First-principles data

Within LDA, hexagonal CsBa2PI2 in P-6m2 (+2.25% shear deformation between [0001] and [11-20]) is found to have a harmonic mean of the directional hole effective masses of 2.323 m0, a strain energy Es of 1.033 meV atom⁻¹ and a shearing stress (τ) of 0.364 GPa. trigonal Ta2Re2SeTe7 in P3m1 was studied in LDA (remark: doubtful: it includes the strain energy of another functional's geometry), where its formation enthalpy equals 0.0 eV/atom. Within PBE, trigonal CuAlTe2 in P3m1 (biaxially strained by -2% in the (0001) plane) (remark: without LO-TO splitting) is found to have a top zone-centre optical mode of 361 cm-1. cubic MgHgBi in F-43m was studied in r2SCAN+D3(BJ), where its lowest q = 0 optical phonon frequency ν_opt (minus sign if imaginary) equals 84.65 cm-1. monoclinic HfTiV2O8 in Pm was studied in PBEsol, where its formation enthalpy equals -2.8 eV/atom. Within r²SCAN, InBN2 in Cm is found to have a volume of 11 Å³ per atom. orthorhombic Hf3ZrN2 in Amm2 (biaxially strained by -0.75% in the (100) plane) was studied in PBE, where its mean density of states in a window of roughly ±0.2 eV centred on EF equals 0.441 states/eV per atom, its strain energy Es equals 2.335 meV atom⁻¹ and its average in-plane stress (tensile positive) equals -3.111 GPa. monoclinic LiVAs2O7 in P2_1 was studied in PBE+U, where its total magnetic moment per atom equals 0.2 μB per atom. rock-salt TaC in Fm-3m was studied in PBEsol (remark: without LO-TO splitting), where its top zone-centre optical mode equals 563 cm-1. Within r2SCAN+D4, rhombohedral Cd2SSe in R3m (+5.4% shear deformation between [11-20] and [0001]) is found to have a harmonic mean of the directional hole effective masses of 0.305 m0. hexagonal AlVO2Se2 in P-6m2 (pressurized to 2 GPa) was studied in PBE+D3(BJ), where its volume equals 14 Å³ per atom. β-WSi2 (biaxially strained by -3% in the (0001) plane) was studied in MACE-MPA-0+D3(BJ) (machine-learned potential), where its volume equals 13 Å³ per atom. When unstrained WSi2 (I4/mmm) is measured, the volume is 13.48 Å³/atom (diffraction). Within optB88-vdW, trigonal TiMoS2Se2 in P3m1 (remark: doubtful: it includes the strain energy of another functional's geometry) is found to have a formation enthalpy of -1.0 eV/atom. Within PBEsol+D3(BJ), monoclinic InAl5N6 in Cm (uniaxial ε_[100] = -1.5%, ε⊥ = 0) is found to have an effective mass of electrons of 0.32 m0. Within PBE, rhombohedral Mg2SnSiO6 in R3 (biaxially strained by +3% in the (0001) plane) is found to have a lowest q = 0 optical phonon frequency ν_opt (minus sign if imaginary) of 176.8 cm-1, a mean electronic dielectric constant ε∞ of 3.734, a long-wavelength refractive index n∞ averaged over polarisation directions of 1.932 and a double refraction (ne − no) of -0.139. A sheet of BiInSe3 (+1.2% uniaxial strain in its plane, at right angles to a shortest lattice vector) was studied in LDA, where its ionization potential equals 6.0 eV.